cubic perovskite LiBaF₃ / HSE06 hybrid DFT / calculated E_g 8.75 eV; vs lab value: band gap 9.8 eV
SeO2 (P21) / r2SCAN+rVV10 / calculated E_g 3.41 eV
Pb2ScTaO6 (R3) / HSE06 hybrid DFT / calculated E_g 4.08 eV
NaTa(BO₃)₂ (P3̄1c) / HSE06 hybrid DFT / calculated E_g 5.57 eV
Ba₂RhPaO₆ (Fm3̄m) / HSE06 hybrid DFT / calculated E_g 3.80 eV
TaNbO2Cl4 (Cm) / r2SCAN+rVV10 / calculated E_g 1.01 eV
Au₃TlBi₂ (P6̄m2) / r2SCAN meta-GGA / calculated E_g 0.00 eV
SrSiO₂(OH)₂ (Fdd2) / DD-r2SCANH with spin-orbit coupling / calculated E_g 9.08 eV
KAlAsH (P3m1) / HSE06 hybrid DFT / calculated E_g 2.98 eV
La₂Mg (P3̄m1) / r2SCAN meta-GGA / calculated E_g 0.00 eV
Ba₆InN₂ (P6̄m2) / r2SCAN meta-GGA / calculated E_g 0.00 eV
CsBeI3 (Immm) / DD-RSH-CAM with spin-orbit coupling / calculated E_g 5.89 eV
Zr₃Be₂C₄ (R3̄m) / r2SCAN+rVV10 / calculated E_g 0.00 eV
AlGeSe (R3̄m) / HSE06 hybrid DFT / calculated E_g 1.37 eV
Sr₃Ca₂Au₂O₈ (Fmmm) / HSE06 hybrid DFT / calculated E_g 3.00 eV
BiGeO₂(AsO₄) (P1) / HSE06 hybrid DFT / calculated E_g 5.17 eV
beta-Ga₂Se₃ / optB86b-vdW / calculated E_g 0.97 eV; vs lab value: band gap 1.96 eV (β, 300 K, indirect, electroabsorption)
CuIn₃I₄ (I4̄3m) / r2SCAN+rVV10 / calculated E_g 1.06 eV
Zn₃SiO₅ (R3m) / HSE06 hybrid DFT / calculated E_g 4.41 eV
Rb2K2BeAs2 (R-3m) / HSE06 hybrid DFT / calculated E_g 1.38 eV
CaMoN₂ (P6₃/mmc) / HSE06 hybrid DFT / calculated E_g 0.47 eV
Ca2CoH6 (Fm-3m) / r2SCAN meta-GGA / calculated E_g 0.00 eV
WSb₂O₆ (Pc) / r2SCAN meta-GGA / calculated E_g 2.19 eV; vs lab value: WSb2O6 (P-1): band gap 2.42 eV (nanostructure, UV-vis absorption edge of a suspension)
rock-salt MgO / HSE06 hybrid DFT / calculated E_g 6.56 eV; vs lab value: band gap 7.8 eV